Computed values

Ca3Ag3SbPAs (P-6), -1% biaxial strain in the (0001) plane
functional: DFT (PBEsol)
cell volume per atom: 21.0 A^3/atom

AlGaCu₃Ce (No. 10), (010) in-plane biaxial strain of +1.2%
functional: DFT (LDA)
cell volume per atom: 15.5 A^3/atom

VLiCs₂O₄ (No. 36), (001) in-plane biaxial strain of -1%
functional: DFT (PBEsol)
cell volume per atom: 18.2 A^3/atom
measured: unstrained VLiCs2O4 (Cmc21): volume 19.02 Å³/atom (diffraction)

Nb₃Ta₄C₇ (No. 160), (0001) in-plane biaxial strain of -2%
functional: DFT (PBEsol)
cell volume per atom: 10.7 A^3/atom

CdCl2 (R-3m)
functional: DFT (LDA)
cell volume per atom: 23.3 A^3/atom
measured: volume 24.94 Å³/atom (diffraction)

ZnCd₂Te₃ (No. 44), uniaxial strain ∥ [001]: -0.75%
functional: DFT (PBEsol)
cell volume per atom: 31.9 A^3/atom

IrCS₄ (No. 14), uniaxial strain ∥ [100]: +1.5%
functional: DFT (PBEsol)
cell volume per atom: 17.8 A^3/atom

HfMoZr₂Si₄ (No. 6)
functional: PET-OMat-S (machine-learned potential)
cell volume per atom: 16.6 A^3/atom

MoIn (No. 221)
functional: DFT (r2SCAN)
cell volume per atom: 17.8 A^3/atom

Ni₃Pd₃FeMn (No. 115), (001) in-plane biaxial strain of -2%
functional: PET-OMat-S (machine-learned potential)
cell volume per atom: 12.9 A^3/atom

SnTiPb₂O₆ (No. 99), uniaxial strain ∥ [001]: -1.2%
functional: MACE-MPA-0 (machine-learned potential)
cell volume per atom: 13.7 A^3/atom

ZnAu₂GeS₄ (No. 121), at 3 GPa
functional: DFT (PBE)
cell volume per atom: 21.0 A^3/atom

Ga4P3Sb (Amm2)
functional: PET-MAD-S 1.6+D3(BJ) (machine-learned potential)
cell volume per atom: 21.9 A^3/atom

AlAs (Pa-3)
functional: MACE-MPA-0 (machine-learned potential)
cell volume per atom: 21.8 A^3/atom
measured: AlAs (F-43m): volume 22.67 Å³/atom (diffraction)

Co₂CaNa₂F₈ (No. 166)
functional: PBE+U
cell volume per atom: 15.2 A^3/atom

α-PbF2 (Pnma), +1.2% biaxial strain in the (001) plane
functional: DFT (PBEsol)
cell volume per atom: 15.9 A^3/atom
measured: unstrained PbF2 (Pnma): volume 16.01 Å³/atom (diffraction)

AsRuO3 (R3m)
functional: DFT (r2SCAN)
cell volume per atom: 13.3 A^3/atom

GeBiSbTe₄ (No. 160), (0001) in-plane biaxial strain of +1%
functional: MACE-MPA-0 (machine-learned potential)
cell volume per atom: 31.6 A^3/atom

CuCs₃O (No. 194), uniaxial strain ∥ [11̄00]: -1%
functional: PBE+D3(BJ)
cell volume per atom: 37.0 A^3/atom

Cr₃MgSr₄O₁₀ (No. 119)
functional: CHGNet 0.3.0 (machine-learned potential)
cell volume per atom: 13.2 A^3/atom

C54 titanium disilicide
functional: DFT (PBE)
cell volume per atom: 14.2 A^3/atom
measured: volume 14.14 Å³/atom (diffraction)

Zr₂SrCaO₆ (No. 123), at 3 GPa
functional: DFT (PBE)
cell volume per atom: 14.1 A^3/atom

B6P (R-3m)
functional: CHGNet 0.3.0 (machine-learned potential)
cell volume per atom: 8.8 A^3/atom

ordered Sn₀.₂₅Ge₀.₇₅ (No. 115)
functional: GFN1-xTB (tight binding)
cell volume per atom: 26.1 A^3/atom